{"compound": "hexagonal iron monogermanide", "space_group": "P6/mmm", "system": "tantalum incorporated on the germanium sublattice (site 2 of 2), on 1 of 18 sublattice sites", "method": "DFT-PBEsol", "substitution energy E_sub [eV]": 0.78}
{"compound": "alpha-cristobalite germanium oxide (100)", "space_group": "P41212", "system": "7.5 Å thick film", "method": "TM", "electron affinity [eV]": 4.41}
{"compound": "BaGe3Sr", "space_group": "Cmcm", "method": "rev-vdW-DF2", "remark": "doubtful: it includes the strain energy of another functional's geometry", "enthalpy of formation [eV per atom]": -0.58}
{"compound": "Ga2Mg6Zn", "space_group": "P-62m", "method": "MVS", "electronic DOS in a window of about ±0.4 eV centered on the Fermi energy [states/eV per atom]": 0.309}
{"compound": "strontium titanium oxide (SrTiO3)", "space_group": "P21/m", "system": "(010)-oriented surface, 3.8 Å thick film", "method": "HSE12s", "computed minimum vertical band gap [eV]": 5.295, "experiment": "bulk SrTiO3 (cubic perovskite, Pm-3m): smallest direct gap = 3.77 eV (single crystal, 300 K, spectroscopic ellipsometry)"}
{"compound": "ordered In0.2Al0.8P0.2Sb0.8", "space_group": "I-4", "method": "DFT-r2SCAN", "a-axis length [Å]": 9.634, "lattice parameter c [Å]": 6.104, "ρ_calc [g/cm³]": 4.342, "avg. NN distance r_NN [Å]": 2.554, "shortest interatomic contact [Å]": 2.412}
{"compound": "ordered Sn0.5Ge1.5C (11-20)", "space_group": "P3m1", "system": "5.4 Å thick film", "method": "r2SCAN+D3(BJ)+SOC", "electronic DOS in a window of about ±0.2 eV centered on the Fermi energy [states/eV per atom]": 0.270}
{"compound": "AgAuScY", "system": "slab model of the (110) surface, approx. thickness 10 Å, Mg instead of the outermost Ag", "method": "DFT-HSE06", "workfunction [eV]": 3.84}
{"compound": "As3GaIn6Sb4", "space_group": "P1", "system": "tellurium incorporated on the arsenic sublattice (next to 1 Ga and 3 In), on 1 of 6 sublattice sites", "method": "DFT-r2SCAN", "remark": "doubtful", "substitution energy E_sub [eV]": 0.12}
{"compound": "Y3VO7", "space_group": "C2221", "method": "DFT-PBEsol", "computed largest eigenvalue gap in the neighborhood of the Fermi level [eV]": 1.586, "computed HOMO-LUMO energy gap ΔE_HL [eV]": 1.586}
{"compound": "Bi2Po2S", "space_group": "R-3m", "system": "nanosheet, 1 layer thick", "method": "DFT (LDA)", "computed minimum vertical band gap [eV]": 0.755}
{"compound": "Ca2NiRh3", "space_group": "R-3m", "system": "neutral carbon interstitial defect, supercell size: 24 atoms, reference: pure elements", "method": "DFT-r2SCAN", "remark": "doubtful: the cell, or its vacuum, may be too small for this result", "formation energy E_f [eV]": 0.23}
{"compound": "F6MgMo", "space_group": "C2/m", "method": "DFT (LDA)", "remark": "doubtful: it includes the strain energy of another functional's geometry", "enthalpy of formation [eV per atom]": -2.95}
{"compound": "BiBr6KNa2", "space_group": "R3", "system": "lithium incorporated on the sodium sublattice (site 2 of 2), on 1 of 6 sublattice sites", "method": "PET-OMat-S (machine-learned potential)", "substitution energy E_sub [eV]": 0.23}
{"compound": "AlB3Ga3N7", "space_group": "R3m", "system": "oxygen incorporated on the nitrogen sublattice (site 7 of 7), dopant: O, 3.57%", "method": "DFT-HSE06", "remark": "doubtful", "total spin moment per cell [μ_B]": 0.000, "max. atomic spin moment m_s [μ_B]": 0.000}
{"compound": "Ag4Al2La (100)", "space_group": "I4/mmm", "system": "3.5 Å thick film", "method": "DFT-HSE06", "remark": "doubtful: it includes the strain energy of another functional's geometry", "surface formation energy [J/m2]": 1.08}
{"compound": "Ga2HgSe2 (010)", "space_group": "C2/m", "system": "9.3 Å thick film", "method": "DFT-HSE06", "remark": "doubtful: it includes the strain energy of another functional's geometry", "surface formation energy [J/m2]": 0.48}
{"compound": "TiMoSi", "space_group": "Pnma", "system": "(001) surface, 8.0 Å film", "method": "DFT-r2SCAN", "avg. NN distance r_NN [Å]": 2.514, "extent of the slab's atomic coordinates along the surface normal [Å]": 6.355, "shortest interatomic contact [Å]": 2.474}
{"compound": "Ti2HgBr4", "space_group": "C2/m", "system": "neutral Hg-on-Ti antisite, 28-atom cell", "method": "PBEsol+DMFT", "largest long-lived d-shell local moment in the paramagnetic state [μ_B]": 0.676, "maximum short-time (τ = 0) d-shell moment [μ_B]": 1.686}
{"compound": "ordered KInI0.5Br2.5", "space_group": "P1", "method": "DFT-PBEsol", "remark": "doubtful", "electron effective mass [m₀]": 0.38}
{"compound": "Ag8MgSn2 (001)", "space_group": "C2/m", "system": "12.7 Å thick film", "method": "DFT-HSE06", "computed electronic band gap [eV]": 0.00}
{"compound": "AlAsHf2Ni2", "space_group": "I-42d", "method": "DFT-PBEsol", "enthalpy of formation [eV per atom]": -0.72}
{"compound": "HfMgPt2Sb2", "space_group": "I-42d", "method": "HISS", "computed minimum vertical band gap [eV]": 0.356, "orientationally averaged effective hole mass (harmonic average) [m₀]": 0.111}
{"compound": "Nb2CN", "space_group": "Cmc21", "method": "DFT-r2SCAN", "a-axis length [Å]": 5.723, "lattice parameter b [Å]": 6.003, "lattice parameter c [Å]": 5.206, "ρ_calc [g/cm³]": 7.866, "avg. NN distance r_NN [Å]": 2.238, "shortest interatomic contact [Å]": 2.236}